r2SCAN+D3(BJ) run on Ga₂SeS (P6₃mc, hexagonal), sheet, 2 layers finished: theoretical bandgap energy = 2.16 eV
MACE-MPA-0 (machine-learned potential) run on CoPtSi₄ (R3̄m, rhombohedral) finished: GH = 42.99 GPa, Young's modulus E in the Hill approximation = 118.6 GPa, elastic stiffness c11 = 215.8 GPa, elastic stiffness c12 = 121.8 GPa, elastic stiffness c13 = 141.6 GPa, elastic stiffness c33 = 246.7 GPa
DFT-PBE run on Pt₂Si (100) (I4/mmm, tetragonal), 6.0 Å film finished: average nearest-neighbor distance ⟨dNN⟩ = 2.441 Å, slab thickness d between the centres of the outermost atoms = 3.932 Å, minimum interatomic distance = 2.432 Å
DFT (LDA) run on GeSi7 (P21/m), Sb substituting for Si (site 4 of 7), 1 in 28 finished: theoretical E_gap (HOMO-LUMO) = 0.000 eV, theoretical maximum bandgap in the neighbourhood of the Fermi energy = 0.234 eV
DFT-PBEsol run on CdHgZn₂S₄ (010) (Cm, monoclinic), 7.9 Å film finished: VBM depth below vacuum = 6.03 eV
DFT-PBE run on wurtzite-stannite Cu₂MnGeS₄ finished: maximum site-projected spin moment = 4.151 μB [observed: ordered moment 4.3 μB (for Mn, neutron diffraction)]
DFT-PBE run on La₂Y₂Lu₂O₉ (P3m1, trigonal), nitrogen at the oxygen position (next to 3 La and 1 Lu), 1 in 27 finished: length of lattice vector a = 3.746 Å, unit cell dimension c = 17.89 Å, average bond length at the dopant site (4 nearest neighbors) = 2.298 Å, relative change in mean atomic volume = 0.184 %
vdW-DF2 run on Ga, (0001) film, about 12 Å thick, with Al for the outermost Ga (remark: doubtful) finished: DOS near EF (about ±0.2 eV) = 0.429 states/eV per atom
r2SCAN+rVV10 run on ZrO2 (P42/nmc), (100) surface, 3.6 Å film finished: theoretical bandgap energy = 4.03 eV [observed: bulk ZrO2 (tetragonal, P42/nmc): band gap 5.8 eV]
WC run on hcp Cd (101̄0), 15.2 Å film (remark: doubtful: it includes the strain energy of another functional's geometry) finished: surface energy γ = 0.52 J m-2 [observed: Cd (phase not stated): mean surface energy 0.675 J/m² (563 to 573 K)]
DFT-PBEsol run on Ni₂CuAl₃ (P4mm, tetragonal), neutral copper-on-aluminum antisite (next to 8 Al, 1 Cu and 5 Ni), 24-atom cell finished: average outward relaxation of the first-neighbor shell around the defect = -0.023 Å, maximum displacement of a host atom from its unrelaxed position = 0.111 Å
TPSS run on HfTi₂N₃ (P3̄m1, trigonal) finished: DOS near EF (about ±0.4 eV) = 0.368 states/eV per atom
DFT-r2SCAN run on Ru (111) (Fm3̄m, cubic), 8.7 Å film finished: work function φ = 4.91 eV [observed: Ru (hcp, P63/mmc): work function 4.71 eV (298 K)]
DFT-r2SCAN run on B2 NiGa, manganese at the nickel position, 1 in 16 finished: DOS near EF (about ±0.4 eV) = 0.459 states/eV per atom, spin polarization P close to the Fermi level = -4.61 %, maximum site-projected spin moment = 3.015 μB
DFT-PBE run on SrH2, (111) film, about 10 Å thick, with Cl for the outermost H finished: theoretical direct band gap = 3.401 eV
DFT-PBEsol run on ZnGeN₂ (010) (P2₁/c, monoclinic), 12.7 Å film finished: surface energy γ = 1.42 J m-2
DFT-PBE run on Sr₂NF (112̄0) (R3̄m, rhombohedral), 5.7 Å film finished: average nearest-neighbor distance ⟨dNN⟩ = 2.470 Å, slab thickness d between the centres of the outermost atoms = 3.636 Å, minimum interatomic distance = 2.387 Å
DFT-r2SCAN run on W₂MoC₃ (P6̄m2, hexagonal), phosphorus at the carbon position (next to 3 Mo and 3 W), 8.33% P finished: length of lattice vector a = 2.946 Å, unit cell dimension c = 8.605 Å, average bond length at the dopant site (6 nearest neighbors) = 2.310 Å, relative change in mean atomic volume = 3.312 %
DFT-PBEsol run on ZnS (R3m, rhombohedral), bromine at the sulfur position, under -1% of biaxial strain in the (111) plane, 1 in 16 finished: ΔE_sub = 2.14 eV
RPBE run on Li₃InGa (112̄0) (R3m, rhombohedral), 11.5 Å film finished: work function φ = 3.49 eV
MACE-MPA-0 (machine-learned potential) run on Al₄P₃N (P4̄3m, cubic), selenium at the phosphorus position, 1 in 12 finished: ΔE_sub = -0.36 eV
DFT-PBE run on Pt₂GeSi (100) (Pmma, orthorhombic), 9.9 Å film finished: theoretical bandgap energy = 0.00 eV
DFT-PBE run on InAlNSb (R3m, rhombohedral), oxygen at the nitrogen position, 1 in 7 (remark: doubtful: it includes the strain energy of another functional's geometry) finished: ΔE_sub = -2.29 eV
DFT-PBE run on CdZnTe₂ (112̄0) (P3m1, trigonal), 9.0 Å film finished: conduction band minimum below the vacuum level = 3.70 eV